compound, space group, case, method, volume [Å^3/atom], experiment
ZnInGaTe4, "C2, no. 5", -, WC, 30.8, -
Ga3As2Sb, "P3m1, no. 156", -, LDA, 24.1, -
In3BN4, "P3m1, no. 156", -, r2SCAN+rVV10, 13.2, -
FeSi-type PtAl, -, -, LAK, 14.7, -
ScGe2SbTe5, "P3m1, no. 156", -, LDA, 28.0, -
W7Co, "Cmmm, no. 65", -, GGA-PBEsol, 15.2, -
RuPdGe2, "Pmn2_1, no. 31", -1.5% biaxial strain in the (100) plane, r²SCAN, 15.1, -
CoPt2RuSi4, "Pm, no. 6", at 3 GPa, MACE-MPA-0 (machine-learned potential), 13.9, -
ordered Ta1.5Nb0.5VN3, "P321, no. 150", +0.8% biaxial strain in the (0001) plane, GGA-PBEsol, 10.7, -
AlBN2, "R3m, no. 160", -, PET-MAD-S 1.6 (machine-learned potential), 8.2, -
Rb4FeSbCl12, "P4/mmm, no. 123", -1% biaxial strain in the (001) plane, MACE-MPA-0 (machine-learned potential), 30.7, -
SnMoS3Se, "P3m1, no. 156", at 3 GPa, rVV10, 20.6, -
L12 YPt3, "Pm-3m, no. 221", -, AM05, 16.7, volume 16.93 Å³/atom (diffraction)
B4N3P, P-6m2, -, LDA, 10.4, -
InTe, "P6_3/mmc, no. 194", -, PBE+D3(BJ), 35.0, InTe (Fm-3m): volume 29.22 Å³/atom (diffraction)
NbMo3N4, "P2/m, no. 10", -, PET-MAD-S 1.6 (machine-learned potential), 10.2, -
PbSi2C3, "P6_3mc, no. 186", +3% biaxial strain in the (11-20) plane, PET-OMat-S (machine-learned potential), 13.6, -
Ba, P6/mmm, -, LDA, 42.8, "Ba (Im-3m): volume 62.50 Å³/atom (5 K, diffraction)"
Ta2O5, "Cmmm, no. 65", at 5 GPa, GGA-PBE, 13.8, Ta2O5 (Pmmm) at ambient pressure: volume 12.73 Å³/atom (diffraction)
GaAlN2O8, C2, -0.8% biaxial strain in the (001) plane, GGA-PBE, 11.0, -
Cr2AlAs, "P2_1, no. 4", -3% biaxial strain in the (100) plane, GGA-PBEsol, 12.5, -
Hf2PdCoSi4, "Pm, no. 6", at 3 GPa, GGA-PBEsol, 14.8, -
WSeS, "P-3m1, no. 164", -, PET-OMAD-S+D3(BJ) (machine-learned potential), 17.6, -
CoZrP2, "P4/nmm, no. 129", -, MACE-MPA-0 (machine-learned potential), 14.2, -